{"compound": "TiTa2", "space_group": "I4/mmm", "method": "MS-PBEl", "near-Fermi-level density of states (DOS, window half-width ≈ 0.2 eV) [states/eV per atom]": 1.782, "mean Fermi velocity ⟨vF⟩ [10⁵ m/s]": 3.235}
{"compound": "ordered Mo0.75W0.25O3", "space_group": "P1", "system": "(001) plane strained biaxially by -3%", "method": "DFT-PBEsol", "lowest zone-center optical phonon frequency (negative if imaginary) [cm-1]": 61.32, "average electronic part of the relative permittivity": 6.380, "directionally averaged long-wavelength refractive index": 2.526}
{"compound": "V2LaSi2C", "space_group": "P4/mmm", "method": "DFT-r2SCAN", "resistivity ρ at 300 K [micro-ohm cm]": 41.7}
{"compound": "ordered Hf0.5Zr0.5O2", "space_group": "Pmn21", "method": "MACE-MPA-0 (machine-learned potential)", "volume [A^3/atom]": 10.4}
{"compound": "La4Pb3SiO4", "space_group": "I4mm", "method": "HSE12s+SOC", "remark": "doubtful", "near-Fermi-level density of states (DOS, window half-width ≈ 0.4 eV) [states/eV per atom]": 0.228}
{"compound": "SnZnMg4", "space_group": "P4/mmm", "method": "DFT-HSE06", "remark": "without LO-TO splitting", "highest-frequency Γ mode without LO–TO splitting [cm-1]": 238}
{"compound": "Co3VS4", "space_group": "P-43m", "method": "DFT-HSE06", "remark": "without LO-TO splitting", "highest-frequency Γ mode without LO–TO splitting [cm-1]": 483}
{"compound": "Sr2ZnO3", "space_group": "Immm", "method": "DFT-HSE06", "ΔHf [eV per atom]": -2.28}
{"compound": "β-V2O5", "space_group": "P21/m", "system": "(001) plane strained biaxially by -1.2%", "method": "rVV10", "volume [A^3/atom]": 11.6, "measured": "unstrained V2O5 (Pmmn): volume = 12.65 Å³/atom (diffraction)"}
{"compound": "Al2In2PAsSb2", "space_group": "Fmm2", "method": "MACE-MPA-0 (machine-learned potential)", "volume [A^3/atom]": 28.5}
{"compound": "NiRbH", "space_group": "Cmcm", "method": "DFT (LDA)", "remark": "doubtful: it includes the strain energy of another functional's geometry", "ΔHf [eV per atom]": 0.06}
{"compound": "AlAgS2", "space_group": "R-3m", "system": "ε_[1-100] = -2.4%, uniaxial", "method": "DFT-r2SCAN", "volume [A^3/atom]": 19.3, "measured": "unstrained AlAgS2 (P3m1): volume = 18.14 Å³/atom (diffraction)"}
{"compound": "CuLaS2", "space_group": "P3m1", "method": "DFT-r2SCAN", "volume [A^3/atom]": 22.8, "measured": "CuLaS2 (P21/c): volume = 20.70 Å³/atom (diffraction)"}
{"compound": "Sc4SnS7", "space_group": "P-3m1", "method": "rVV10", "B0 [GPa]": 42}
{"compound": "HfLi2RbCsSe4", "space_group": "P2", "method": "DFT-HSE06", "cell length a [Å]": 6.357, "unit-cell edge length b [Å]": 6.327, "unit cell dimension c [Å]": 7.673, "D_calc [g/cm³]": 4.236, "average nearest-neighbor distance ⟨dNN⟩ [Å]": 2.805, "β (conventional cell) [°]": 112.7}
{"compound": "Fe5Hf", "space_group": "F-43m", "system": "at a pressure of 2.5 GPa", "method": "DFT-r2SCAN", "total magnetic moment per atom [μB/atom]": 1.95}